According to hybrid DFT (HSE06), orthorhombic LiBO$_2$ [Cmc2$_1$, no. 36] has a calculated direct band gap of 6.99 eV, a D$_{calc}$ of 2.14 g/cm³ and an E$_{hull}$ (compound itself excluded from the hull) of 17 meV atom⁻¹. Experimentally, LiBO2 (P21/c) has an optical gap of 7.56 eV (vacuum-UV transmission cutoff). Experimentally, LiBO2 (phase not stated) has a density of 2.18 g/cm³ (298 K, monoclinic).

At the HSEsol level, tetragonal LiGaSiS$_4$ [I$\bar{4}$, no. 82] shows a calculated direct band gap of 4.06 eV and a D$_{calc}$ of 2.74 g/cm³. In the lab, LiGaSiS4 (monoclinic) shows a density of 2.565 g/cm³ (single crystal, calculated from X-ray cell).

According to hybrid DFT (HSE06), tetragonal Cs$_2$BaGe$_4$ [I$\bar{4}$2m, no. 121] has a calculated direct band gap of 0.85 eV.

According to hybrid DFT (HSE06), trigonal Cu$_2$TaNbSe$_4$ [P3m1, no. 156] has a calculated direct band gap of 1.42 eV.

According to hybrid DFT (HSE06), rhombohedral TlIO$_3$ [R3m, no. 160] has a calculated direct band gap of 3.67 eV.

According to hybrid DFT (HSE06), tetragonal Bi$_2$CuO$_2$Br$_3$ [P$\bar{4}$, no. 81] has a calculated direct band gap of 2.03 eV and a calculated E$_g$ (with SOC) of 1.23 eV.

At the hybrid DFT (HSE06) level, CsSnIBr2 [P4/mbm] shows a calculated direct band gap of 0.85 eV. When CsSnIBr2 (alloy, Pm-3m) is measured, the band gap is 1.65 eV (optical absorption onset).

According to r2SCAN+rVV10, CrO3 [P-1] has a calculated direct band gap of 0.53 eV. As measured, CrO3 (Ama2) has an optical gap of 2.0 eV (crystalline).

At the r2SCANh level, orthorhombic CuIrS$_3$ [Cmc2$_1$, no. 36] shows a calculated direct band gap of 1.63 eV and a D$_{calc}$ of 7.27 g/cm³.

At the DFT (PBE) level, orthorhombic Rb$_4$Mn$_3$Cl$_{12}$ [Cmmm, no. 65] shows a calculated direct band gap of 0.20 eV.

At the hybrid DFT (HSE06) level, tetragonal zircon BiVO$_4$ shows a calculated direct band gap of 3.75 eV.

According to r2SCAN+D4, triclinic CuNbBr$_4$Cl$_2$ [P1, no. 1] has a calculated direct band gap of 1.30 eV.

According to HSEsol, tetragonal CsGaSe$_2$ [I$\bar{4}$m2, no. 119] has a calculated direct band gap of 2.10 eV and a D$_{calc}$ of 5.25 g/cm³.

At the r2SCANh level, La2NTeF [Cmme] shows a calculated direct band gap of 2.88 eV, a D$_{calc}$ of 6.25 g/cm³ and an E$_{hull}$ (compound itself excluded from the hull) of -59 meV atom⁻¹.

According to r2SCAN0, post-perovskite MgSiO$_3$ has a calculated direct band gap of 8.72 eV, a D$_{calc}$ of 4.20 g/cm³ and an E$_{hull}$ (compound itself excluded from the hull) of 241 meV atom⁻¹. Measurements on MgSiO3 (enstatite, Pbca) find a band gap of 8.8 eV (300 K, normal-incidence specular reflectance). Measurements on MgSiO3 (phase not stated) find a density of 3.21 g/cm³ (293 K).

At the DFT (r2SCAN) level, rhombohedral CdCN$_2$ [R$\bar{3}$m, no. 166] shows a calculated direct band gap of 2.78 eV.

According to DFT (r2SCAN), monoclinic CuFeS$_2$ [P2$_1$/c, no. 14] has a calculated direct band gap of 0.73 eV. Experiment gives CuFeS2 (I-42d) a smallest direct gap of 0.76 eV (film, spectroscopic ellipsometry).

According to hybrid DFT (HSE06), Ba4Zr5O8N4 [I4/mmm] has a calculated direct band gap of 2.34 eV.

At the hybrid DFT (HSE06) level, half-Heusler NaZnAs shows a calculated direct band gap of 0.77 eV.

According to DFT (r2SCAN), cubic Na$_3$AsS$_3$ [P2$_1$3, no. 198] has a calculated direct band gap of 2.96 eV.

At the r2SCAN+rVV10 level, orthorhombic Pb$_2$BrCl$_3$ [Pmc2$_1$, no. 26] shows a calculated direct band gap of 4.06 eV.

According to hybrid DFT (HSE06), orthorhombic RbPbCl$_3$ [Cmmm, no. 65] has a calculated direct band gap of 4.15 eV.

At the r2SCAN+U level, tetragonal Cs$_3$MnF$_6$ [I4/mmm, no. 139] shows a calculated direct band gap of 1.72 eV.

According to hybrid DFT (HSE06), MgAl$_2$O$_4$ spinel has a calculated direct band gap of 7.19 eV.

At the rev-vdW-DF2 level, matlockite-type SrBrF [P4/nmm] shows a calculated direct band gap of 5.12 eV.

According to hybrid DFT (HSE06), Sr3Cu2Zn2P4 [P-3m1] has a calculated direct band gap of 0.96 eV.

According to hybrid DFT (HSE06), monoclinic Sb$_2$Te$_2$Se [P2$_1$/m, no. 11] has a calculated direct band gap of 0.80 eV. Experiment gives Sb2Te2Se (alloy, R-3m) a band gap of 0.38 eV (4.2 K, infrared transmission).

According to r2SCAN+U, orthorhombic MnTcO$_3$ [Pnma, no. 62] has a calculated direct band gap of 0.90 eV.

At the r2SCAN+U level, monoclinic CuVF$_5$ [C2/c, no. 15] shows a calculated direct band gap of 0.89 eV.

At the DFT (r2SCAN) level, cubic Yb$_6$Ni$_3$Al$_7$O$_{24}$ [I$\bar{4}$3d, no. 220] shows a calculated direct band gap of 0.79 eV.

At the hybrid DFT (HSE06) level, monoclinic LiYZrO$_4$ [P2/c, no. 13] shows a calculated direct band gap of 6.26 eV.

According to hybrid DFT (HSE06), monoclinic NaYO$_2$ [C2/c, no. 15] has a calculated direct band gap of 5.92 eV, a D$_{calc}$ of 4.40 g/cm³ and an E$_{hull}$ (compound itself excluded from the hull) of -116 meV atom⁻¹.